* SrNiAuZn2 in Cmcm: DFT-HSE06 density of states within about 0.4 eV of the Fermi level 0.404 states/eV per atom, highest zone-centre vibration of the computed cell 206.7 cm⁻¹
* NaGeO6I in P312: DFT-PBEsol lowest optical phonon at the zone centre (negative if imaginary) 147.2 cm⁻¹, mean electronic relative permittivity 3.333, long-wavelength refractive index (mean over directions) 1.826, birefringence (extraordinary less ordinary index) -0.317
* LiCaRuGa3 in R3m, under biaxial strain of -1.5% in the (0001) plane: r2SCAN+SOC volume 17 Å³ per atom
* MoCo2B4 in Immm: DFT (LDA) density of states within about 0.2 eV of the Fermi level 0.267 states/eV per atom
* YGaCO in R-3m, -4.5% [1-100] uniaxial strain, lateral dimensions fixed: DFT-PBEsol lowest optical phonon at the zone centre (negative if imaginary) 85.13 cm⁻¹, mean electronic relative permittivity 8.283, long-wavelength refractive index (mean over directions) 2.878
* BVO4 in I41/amd: DFT-r2SCAN hole mass (harmonic mean over directions) 1.880 m_e
* Mn2InGa in P4/mmm: PET-OMat-S (machine-learned potential) volume 15 Å³ per atom
* TaPt in P4/nmm: DFT-HSE06 density of states within about 0.2 eV of the Fermi level 0.323 states/eV per atom, mean Fermi velocity 7.398 10⁵ m/s
* NaCl-type HgO: DFT-HSE06 theoretical band gap 0.0 eV; vs experiment: HgO (Pnma): band gap = 2.19 eV (powder, photoconductivity)
* NaLaSnO4 in P4/nmm: r2SCAN+D3(BJ) formation energy -2.5 eV per atom
* Ge2Si in P-62m: optB86b-vdW (remark: doubtful: it includes the strain energy of another functional's geometry) formation energy 0.4 eV per atom
* CuInSb in P4/nmm, using the AuInSb cell parameters: DFT-HSE06 theoretical band gap 0.0 eV
* Sr2TiPtO6 in I4/m: DFT-PBEsol volume 12 Å³ per atom
* MoAu6Zn in P4/mmm: DFT-HSE06 theoretical band gap 0.0 eV
* Ba4SrAu2O8 in I4/mmm: DFT-PBEsol bulk modulus 89 GPa
* RhP in P63/mmc: HISS lowest optical phonon at the zone centre (negative if imaginary) 52.96 cm⁻¹
* NaTaN2 in R-3m, at p = 2.5 GPa: WC theoretical band gap 1.2 eV
* Cu2ZnGeS3Te in Cm, +4.5% shear deformation between [001] and [010]: DFT-PBEsol energy relative to the unstrained cell 4.600 meV/atom, shear stress 1.637 GPa
* Li2TiCl6 in R-3: rev-vdW-DF2 formation energy -1.9 eV per atom
* GaAl4Sb3As2 in R3m: MVS electron effective mass 0.17 electron masses
* W2Zr2S7Se in P3m1, on the lattice of W2Mo2S7Se: DFT (LDA) density of states within about 0.4 eV of the Fermi level 0.341 states/eV per atom
* K2Na2GeO4 in C2/m, using the K2Na2SnO4 cell parameters: r2SCAN-L theoretical smallest direct gap 0.848 eV
* Cd3SnS2Te2 in P3m1, at p = 6 GPa: PET-MAD-S 1.6 (machine-learned potential) lowest optical phonon at the zone centre (negative if imaginary) -34.18 cm⁻¹
* BaRuNiGe2 in I-4m2: SevenNet-0 (machine-learned potential) (remark: doubtful: it relaxed to a cell whose proportions differ from the given one's by over 8%; without LO-TO splitting) highest zone-center phonon 244 cm⁻¹